r2SCAN+U gives CoTe2O5 (Pbcn, no. 60) a largest local moment of 2.64 Bohr magnetons, a magnetisation μ0M of 0.00 T and a magnetic energy difference ΔE = E_other − EFM (lowest-energy other order) of -5 meV per magnetic atom.

DFT (r2SCAN) gives a neutral S vacancy defect (Vac_S) in Rb3AsS4 (Pnma, no. 62) (S-rich) an E_f of 0.95 eV.

RPBE predicts that the (001) face of YFe2B2 (yttrium iron boride) (I4/mmm, no. 139) has an adsorption energy of atomic nitrogen at the GGA-RPBE level of -0.72 eV.

r2SCAN+rVV10 predicts that Nb2PdTe6 (niobium palladium telluride) (C2/m, no. 12) has a G-modulus of 17 GPa and a Young's modulus (Y) of 43 GPa.

DFT (r2SCAN) gives the (210) face of C15 HfFe2 a surface energy γ of 2.74 J/m^2.

DFT (r2SCAN) gives the (100) surface of CuMg15S16 (I4/mmm) a surface energy γ of 0.50 J/m^2.

r2SCAN+rVV10 predicts that MgSnO3 (R3c) has a magnetic moment per atom of 0.00 μ_B/atom.

rev-vdW-DF2 predicts that Bi2Al2Te5 (bismuth aluminum telluride) (P-3m1, no. 164) has a heat of formation of -0.22 eV/atom.

hybrid DFT (HSE06) gives ScInSe3 (scandium indium selenide) (Cmc2_1, no. 36) a calculated energy band gap of 1.52 eV.

G0W0 from r2SCAN (with r2SCAN's spin-orbit coupling added) predicts that MgMoN2 (magnesium molybdenum nitride) (P6_3/mmc, no. 194) has a calculated smallest direct gap from G0W0 with spin-orbit coupling of 2.18 eV and a calculated direct QP gap minus fundamental QP gap (G_0W_0, SOC included) of 0.90 eV.

r2SCAN+U+rVV10 predicts that fairfieldite (Ca2Mn(PO4)2·2H2O) has a magnetic moment per atom of 0.00 μ_B/atom.

r2SCAN+rVV10 predicts that the (01-12) face of MoF3 (molybdenum fluoride) (R-3c, no. 167) (remark: may be polar) has a surface energy γ of 1.16 J/m^2.

DFT (r2SCAN) gives C15 CaIr2 (Fd-3m) an elongation ratio of the Wulff shape of 1, a flatness of the crystal's equilibrium form of 1, a surface area fraction of the dominant form on the equilibrium crystal shape of 40 %, a Wulff-averaged surface energy of 1.776 J/m^2, a formation energy of a 5 nm nanoparticle of -0.280 eV/atom and a sphericity (Wulff construction) of 0.97.

r2SCAN+rVV10, for its lowest face gives TiO (titanium oxide) (P-62m, no. 189) a surface energy of 2.01 J/m^2 and a work function of 3.54 eV. When TiO (phase not stated) is measured, the work function is 4.7 eV (photoemission spectroscopy).

hybrid DFT (HSE06) gives Cs4ZrTe4 (cesium zirconium telluride) (C2/c, no. 15) a calculated Eg (direct) of 3.05 eV.

hybrid DFT (HSE06) predicts that SrCa4O5 (strontium calcium oxide) (C2/m, no. 12) has a heat of formation of -2.93 eV/atom.

DFT (r2SCAN) predicts that the (01-11) face of LiAgTiF6 (lithium silver titanium fluoride) (P321, no. 150) (remark: perhaps lowered by a distortion) has a surface energy γ of 0.29 J/m^2.

r2SCAN+U predicts that the (2-1-13) face of CuFeO3 (copper iron oxide) (R-3, no. 148) (remark: perhaps lowered by a distortion) has a surface energy γ of 1.53 J/m^2.

DFT (r2SCAN) predicts that the (410) face of MgCuAs (magnesium copper arsenide) (Pnma, no. 62) has an E_vac − E_VBM of 4.46 eV.

the study of a defect (r2SCAN+rVV10, against HSE06's band edges, with one trapped carrier's self-interaction removed) gives Na on Cd's site in Cd5SeS4 (R3m) an E_form (mid-gap Fermi level, growth conditions favoring the defect) of 0.79 eV.

DFT (PBEsol) gives Cr2B (I4/mcm) a calculated energy band gap of 0.00 eV. In the lab, it shows a band gap of 0 eV (tetragonal, metallic, no gap).

r2SCAN+rVV10 gives the (100) face of CsAlO2 (cesium aluminum oxide) (Fd-3m, no. 227) a surface energy γ of 1.36 J/m^2.

a fit to the RPA's screening (on r2SCAN's bands) gives Ca2GeO4 (Pnma, no. 62) a screening parameter μ of 1.38 Å⁻¹.

DFT (r2SCAN) predicts that spinel MnSc2S4 has a largest local moment of 4.22 Bohr magnetons, a magnetisation μ0M of 0.00 T and a magnetic energy difference ΔE = E_other − EFM (lowest-energy other order) of -7 meV per magnetic atom. When it is measured, the ordered moment is 5.27 μB (cubic spinel, single crystal, for Mn, 1.38 K, single-crystal neutron diffraction refinement).

DFT (r2SCAN) predicts that the (112) face of Sr-Au-Cd compound SrAu4Cd2 (I4/mmm, no. 139) has an electron work function of 3.77 eV.

r2SCAN+rVV10 gives the (001) face of Pb23ZnO24 (lead zinc oxide) (Amm2, no. 38) a surface energy γ of 0.19 J/m^2.

r2SCAN+rVV10 predicts that CaHgO2 (R-3m) has a volume of 13.8 Å³/atom.

DFT (r2SCAN) gives the Fe-Ga compound Fe2Ga3 (I4/mmm, no. 139) a largest local moment of 2.37 Bohr magnetons, a magnetisation μ0M of 0.00 T, a magnitude of the spin polarization at the Fermi level of 0.00 % and a magnetic energy difference ΔE = E_other − EFM (lowest-energy other order) of -43 meV per magnetic atom.

r2SCAN+rVV10 predicts that Ba2BiFeS5 (Pnma) has a G-modulus of 21 GPa and a Young's modulus (Y) of 52 GPa.

DFT (PBEsol) predicts that ZrNi3Ge2 (zirconium nickel germanide) (C2/m, no. 12) has a magnetic moment per atom of 0.00 μ_B/atom.

r2SCAN+U+rVV10 gives the (311) surface of Ba2CuF6 (Cmce) a surface energy γ of 0.61 J/m^2.

DFT (r2SCAN) gives orthorhombic perovskite CuSeO3 a bulk modulus B0 of 56 GPa.